{"formula": "Mg2Ge2C2SeS", "sg": "Fmm2, #42", "xc": "rSCAN", "E_form [eV/atom]": -0.09}
{"formula": "NiZrGe2", "sg": "Pmn21, #31", "xc": "RPBE", "E_form [eV/atom]": -0.38}
{"formula": "Fe2Pt3Ni3", "sg": "Pmm2", "xc": "DFT (PBEsol)", "E_form [eV/atom]": -0.14}
{"formula": "bismuth telluride", "sg": "R-3m, #166", "xc": "SevenNet-0+D3(BJ) (machine-learned potential)", "E_form [eV/atom]": -0.25, "experiment": "formation enthalpy -79.21 kJ/mol (powder, 298 K, EMF of concentration cells)"}
{"formula": "GaTi2", "sg": "P63/mmc, #194", "xc": "DFT (PBEsol)", "E_form [eV/atom]": -0.44, "experiment": "formation enthalpy -117 kJ/mol (give or take 0.015, by high-temperature direct synthesis calorimetry)"}
{"formula": "TiZrHfSe6", "sg": "P312, #149", "xc": "PBE+D3(BJ)", "E_form [eV/atom]": -1.25}
{"formula": "Nb2WMoS8", "sg": "P3m1", "xc": "optB88-vdW", "remark": "doubtful: it includes the strain energy of another functional's geometry", "E_form [eV/atom]": -1.12}
{"formula": "Rb2TeSe4", "sg": "C2/m, #12", "xc": "SevenNet-0 (machine-learned potential)", "E_form [eV/atom]": -0.64}